Simulation summary

crystal	space group	case	method	remark	result	measured
ordered SnS1.25Se0.75	Cm	-	PBEsol	-	minimum first-shell coordination distance d_min of Se 2.685 Å; maximum first-shell bond length around selenium 2.697 Å	-
Mo2VCsO8	P-3m1	-	PBEsol+U	-	cell volume per atom 18.5 Å^3/atom	volume 18.45 Å³/atom (diffraction)
Ti3AlB2	P63/mmc	on the lattice of Ti3AlC2	PBE	-	electronic DOS in a window of about ±0.4 eV centered on the Fermi energy 0.650 states/eV per atom	-
WS2	P63/mmc	+0.8% biaxial strain in the (0001) plane	PBEsol0	-	calculated band gap Eg 2.04 eV	WS2 (layered van der Waals crystal, P63/mmc): band gap 1.4 eV (300 K, ionic liquid-gated ambipolar transistor transfer curves)
MgCd2HgTe4	Cm	-	PBE	-	bulk modulus 38 GPa	-
Pb9Mn4Dy7Er4	Cmmm	-	PBE	-	lattice constant a 14.11 Å; b lattice parameter 21.14 Å; unit-cell edge length c 4.136 Å	-
Ni4EuBaP4	C2/m	-	PET-OMat-S (machine-learned potential)	-	bulk modulus 72 GPa	-
TaScO4	Cmc21	-0.8% biaxial strain in the (100) plane	PBE	-	strain energy 1.308 meV per atom; mean biaxial stress (tension positive) -1.595 GPa	-
β-Si3N4	P63/m	-	r2SCAN	-	calculated band gap Eg 5.02 eV	Si3N4 (amorphous): band gap 5.0 eV (approximate value)
YMg4Ca	F-43m	-	MACE-MPA-0 (machine-learned potential)	-	cell volume per atom 27.1 Å^3/atom	-
Sn4Ni3	C2/m	-	PBEsol	-	minimum first-shell coordination distance d_min of Ni 2.513 Å; maximum first-shell bond length around nickel 2.729 Å	-
AuNaCs2Cl6	I4/mmm	at 6 GPa	PBE	-	lattice constant a 6.894 Å; unit-cell edge length c 10.75 Å; ρ 4.541 g/cm³; ⟨dNN⟩ 2.587 Å; minimum first-shell coordination distance d_min of Cs 3.452 Å; maximum first-shell bond length around cesium 3.630 Å	-
CuPt-ordered InAs0.5Sb0.5	-	-	PBE+D2	-	calculated band gap Eg 0.00 eV	InAs0.5Sb0.5 (alloy, zinc blende, F-43m): band gap 0.11 eV (film, 5 K, magneto-infrared transmission)
Al2ScBN4	Pm	-	PBEsol	-	me* 0.55 m_0	-
IrOTe	P3m1	-	LDA	-	electronic DOS in a window of about ±0.2 eV centered on the Fermi energy 1.075 states/eV per atom; mean carrier speed at the Fermi energy 2.266 10⁵ m/s	-
ordered Ge0.25Si0.75O2	C2	-	r2SCAN	-	direction-averaged hole mass mh (harmonic mean) 2.417 m_0	-
orthorhombic Cu3Ba2YO7	-	-	PBEsol	-	cell volume per atom 12.9 Å^3/atom	volume 13.24 Å³/atom (diffraction)
B2NP	P-4m2	-	GFN1-xTB (tight binding)	without LO-TO splitting	highest phonon wavenumber at q = 0 (without LO–TO splitting) 909 cm-1	-
Sn5Pb5S6Te4	Cm	+2.4% biaxial strain in the (100) plane	PET-OMAD-S (machine-learned potential)	-	strain energy 9.303 meV per atom; mean biaxial stress (tension positive) 2.062 GPa	-
WTaO4	Cmmm	-	r2SCAN	-	E_f -2.37 eV per atom	-
Al5NbTi2	Pmm2	-	PBE	-	electronic DOS in a window of about ±0.2 eV centered on the Fermi energy 0.500 states/eV per atom	-
orthorhombic tridymite (SiO2)	C2221	-	r2SCAN	-	calculated minimum direct energy gap 6.255 eV	SiO2 (P42/mnm): optical gap 8.75 eV (single crystal, 290 K, optical absorption threshold)
Sn3Ag5Au4	P3m1	-	vdW-DF-cx	-	electronic DOS in a window of about ±0.4 eV centered on the Fermi energy 0.228 states/eV per atom	-
Al2BiLaO6	I-42m	-	PBEsol	-	me* 0.29 m_0	-